Computed values

huebnerite MnWO4; PBE+U; isotropic shear modulus: 45.7 GPa; isotropic Young's modulus: 122 GPa; isotropic Poisson's ratio: 0.334; elastic constant C11: 186 GPa; elastic constant C12: 83.7 GPa; elastic constant C13: 97.0 GPa
2H-AlN; PBEsol; isotropic shear modulus: 119 GPa; isotropic Young's modulus: 298 GPa; isotropic Poisson's ratio: 0.253; elastic constant C11: 379 GPa; elastic constant C12: 136 GPa; elastic constant C13: 107 GPa [measured: shear modulus 137 GPa (ceramic, 298 K), Young's modulus 350 GPa (typical value), Poisson's ratio 0.239 (wurtzite), C11 410 GPa (wurtzite, 300 K), C12 148.4 GPa (wurtzite), C13 98.9 GPa (single crystal, ultrasonic pulse-echo)]
YCu2 (space group Imma, No. 74); vdW-DF2; isotropic shear modulus: 18.7 GPa; isotropic Young's modulus: 51.6 GPa; isotropic Poisson's ratio: 0.379; elastic constant C11: 107 GPa; elastic constant C12: 48.1 GPa; elastic constant C13: 78.2 GPa
rock salt ZrC; r2SCAN0; isotropic shear modulus: 189 GPa; isotropic Young's modulus: 449 GPa; isotropic Poisson's ratio: 0.190; elastic constant C11: 501 GPa; elastic constant C12: 112 GPa; elastic constant C13: 112 GPa [measured: shear modulus 178 GPa (B1, 300 K), Young's modulus 390 GPa (cubic, 300 to 700 K), Poisson's ratio 0.196 (cubic, polycrystal, 293 K), C11 472 GPa (single crystal, 298 K, carbon-deficient, ZrC0.89 to ZrC0.94), C12 98.7 GPa (rock salt, single crystal)]
KAl3(SO4)2(OH)6 (space group R-3m, No. 166); optB86b-vdW; isotropic shear modulus: 53.8 GPa; isotropic Young's modulus: 127 GPa; isotropic Poisson's ratio: 0.181; elastic constant C11: 188 GPa; elastic constant C12: 48.5 GPa; elastic constant C13: 27.8 GPa
skutterudite RhAs3; vdW-DF3-opt2; isotropic shear modulus: 75.1 GPa; isotropic Young's modulus: 187 GPa; isotropic Poisson's ratio: 0.243; elastic constant C11: 230 GPa; elastic constant C12: 66.4 GPa; elastic constant C13: 66.4 GPa
rock salt YbSe; HSE06+D3; isotropic shear modulus: 42.1 GPa; isotropic Young's modulus: 101 GPa; isotropic Poisson's ratio: 0.199; elastic constant C11: 150 GPa; elastic constant C12: 9.0 GPa; elastic constant C13: 9.0 GPa
LiN3 (space group C2/m, No. 12); HSEsol; isotropic shear modulus: 18.6 GPa; isotropic Young's modulus: 48.1 GPa; isotropic Poisson's ratio: 0.293; elastic constant C11: 72.7 GPa; elastic constant C12: 21.3 GPa; elastic constant C13: 15.7 GPa
cubic perovskite KZnF3; r2SCAN; isotropic shear modulus: 39.9 GPa; isotropic Young's modulus: 103 GPa; isotropic Poisson's ratio: 0.296; elastic constant C11: 144 GPa; elastic constant C12: 54.7 GPa; elastic constant C13: 54.7 GPa [measured: shear modulus 39.2 GPa (cubic perovskite, 295 K, Hill average of measured single-crystal elastic constants, ultrasonic pulse), Poisson's ratio 0.289 (perovskite, 295 K, Hill average of measured single-crystal constants, ultrasonic pulse), C11 134.5 GPa, C12 52.7 GPa]
chalcopyrite CuGaS2; revTPSS; isotropic shear modulus: 33.3 GPa; isotropic Young's modulus: 87.7 GPa; isotropic Poisson's ratio: 0.319; elastic constant C11: 107 GPa; elastic constant C12: 66.6 GPa; elastic constant C13: 67.4 GPa
rock salt NbC; PBEsol; isotropic shear modulus: 217 GPa; isotropic Young's modulus: 532 GPa; isotropic Poisson's ratio: 0.224; elastic constant C11: 718 GPa; elastic constant C12: 124 GPa; elastic constant C13: 124 GPa [measured: shear modulus 167 GPa (average shear modulus), Young's modulus 580 GPa, Poisson's ratio 0.229, C11 620 GPa (rock salt, single crystal), C12 200 GPa (rock salt, single crystal)]
hexagonal close-packed Lu; r2SCAN+D3; isotropic shear modulus: 37.3 GPa; isotropic Young's modulus: 89.5 GPa; isotropic Poisson's ratio: 0.198; elastic constant C11: 102 GPa; elastic constant C12: 34.4 GPa; elastic constant C13: 17.4 GPa [measured: shear modulus 27.1 GPa (hcp, 300 K), Young's modulus 68.4 GPa (hcp), Poisson's ratio 0.27, C11 86.23 GPa (hcp, single crystal, 300 K, adiabatic), C12 32 GPa (hcp, single crystal, 300 K), C13 28 GPa (single crystal)]
face-centered cubic Ir; vdW-DF-cx; isotropic shear modulus: 239 GPa; isotropic Young's modulus: 593 GPa; isotropic Poisson's ratio: 0.242; elastic constant C11: 634 GPa; elastic constant C12: 257 GPa; elastic constant C13: 257 GPa [measured: shear modulus 209 GPa (fcc), Young's modulus 515 GPa (fcc), Poisson's ratio 0.26 (fcc, 298 K, annealed), C11 580 GPa (single crystal, 300 K), C12 242 GPa (single crystal, 300 K)]
V (space group Im-3m); rVV10; isotropic shear modulus: 38.7 GPa; isotropic Young's modulus: 108 GPa; isotropic Poisson's ratio: 0.402; elastic constant C11: 265 GPa; elastic constant C12: 144 GPa; elastic constant C13: 144 GPa [measured: shear modulus 46.09 GPa (bcc), Young's modulus 130 GPa (bcc), Poisson's ratio 0.35 (bcc), C11 230.98 GPa (single crystal, 300 K, adiabatic), C12 119 GPa (single crystal, 300 K)]
Os (space group P63/mmc, No. 194); r2SCAN+D3; isotropic shear modulus: 288 GPa; isotropic Young's modulus: 710 GPa; isotropic Poisson's ratio: 0.231; elastic constant C11: 808 GPa; elastic constant C12: 245 GPa; elastic constant C13: 238 GPa [measured: shear modulus 275.2 GPa (single crystal, Hill average of measured single-crystal constants), Young's modulus 620 GPa (hexagonal, 298 K), Poisson's ratio 0.253 (A3 (hcp)), C11 749.5 GPa (single crystal, 300 K), C12 229.9 GPa (single crystal, 300 K), C13 217.8 GPa (single crystal, 300 K)]
tetragonal CsPb2Br5; r2SCAN+D3; isotropic shear modulus: 10.5 GPa; isotropic Young's modulus: 26.1 GPa; isotropic Poisson's ratio: 0.248; elastic constant C11: 36.4 GPa; elastic constant C12: 21.5 GPa; elastic constant C13: 9.2 GPa
AlB2-type ZrB2; rev-vdW-DF2; isotropic shear modulus: 232 GPa; isotropic Young's modulus: 528 GPa; isotropic Poisson's ratio: 0.137; elastic constant C11: 564 GPa; elastic constant C12: 58.9 GPa; elastic constant C13: 126 GPa [measured: shear modulus 220 GPa (ceramic), Young's modulus 503 GPa (297 K), Poisson's ratio 0.144 (AlB2 type), C11 567.8 GPa (single crystal, 300 K), C12 56.9 GPa (single crystal, 300 K), C13 121 GPa (hexagonal)]
hcp Hf (space group P63/mmc, No. 194); vdW-DF2; isotropic shear modulus: 51.3 GPa; isotropic Young's modulus: 132 GPa; isotropic Poisson's ratio: 0.289; elastic constant C11: 172 GPa; elastic constant C12: 69.3 GPa; elastic constant C13: 68.3 GPa [measured: shear modulus 55.8 GPa (hcp), Young's modulus 138 GPa (hcp), Poisson's ratio 0.3 (polycrystal, 97% Hf, 2.8% Zr), C11 181.1 GPa (single crystal, 300 K), C12 77 GPa, C13 66.1 GPa (hcp, single crystal, 298 K, contains 4.1 mass% Zr)]
zircon-type BiVO4; rev-vdW-DF2; isotropic shear modulus: 35.4 GPa; isotropic Young's modulus: 96.6 GPa; isotropic Poisson's ratio: 0.363; elastic constant C11: 197 GPa; elastic constant C12: 42.4 GPa; elastic constant C13: 85.2 GPa
eta-carbide-type Ti4Ni2O; r2SCANh; isotropic shear modulus: 111 GPa; isotropic Young's modulus: 276 GPa; isotropic Poisson's ratio: 0.241; elastic constant C11: 318 GPa; elastic constant C12: 108 GPa; elastic constant C13: 108 GPa [measured: Ti4Ni2O (phase not stated): Young's modulus 261.9 GPa (reaction phase in brazed joint, nanoindentation)]
rhombohedral B4C; MS2; isotropic shear modulus: 192 GPa; isotropic Young's modulus: 454 GPa; isotropic Poisson's ratio: 0.186; elastic constant C11: 534 GPa; elastic constant C12: 118 GPa; elastic constant C13: 77.1 GPa [measured: shear modulus 187 GPa (ceramic), Young's modulus 450 GPa, Poisson's ratio 0.21]
c-BP; LAK; isotropic shear modulus: 181 GPa; isotropic Young's modulus: 399 GPa; isotropic Poisson's ratio: 0.101; elastic constant C11: 369 GPa; elastic constant C12: 65.5 GPa; elastic constant C13: 65.5 GPa [measured: shear modulus 136 GPa, Young's modulus 324 GPa, Poisson's ratio 0.19, C11 315 GPa (293 K), C12 100 GPa (zincblende, 298 K, Brillouin scattering)]
rock salt AgBr (space group Fm-3m, No. 225); optB86b-vdW; isotropic shear modulus: 10.0 GPa; isotropic Young's modulus: 28.1 GPa; isotropic Poisson's ratio: 0.401; elastic constant C11: 72.6 GPa; elastic constant C12: 34.5 GPa; elastic constant C13: 34.5 GPa [measured: shear modulus 8.89 GPa (rock salt, 298 K, Hill average of single-crystal constants, ultrasonic pulse), Young's modulus 25.3 GPa, Poisson's ratio 0.401 (isotropic-solid value), C11 56.3 GPa (bromyrite, single crystal, 299 K), C12 32.8 GPa (cubic, single crystal, 298 K)]
Mn3Sn (space group P63/mmc, No. 194); AM05; isotropic shear modulus: 65.3 GPa; isotropic Young's modulus: 174 GPa; isotropic Poisson's ratio: 0.328; elastic constant C11: 301 GPa; elastic constant C12: 122 GPa; elastic constant C13: 88.5 GPa [measured: C13 18.1 GPa (hexagonal kagome, antiferromagnetic, single crystal, 300 K, resonant ultrasound spectroscopy)]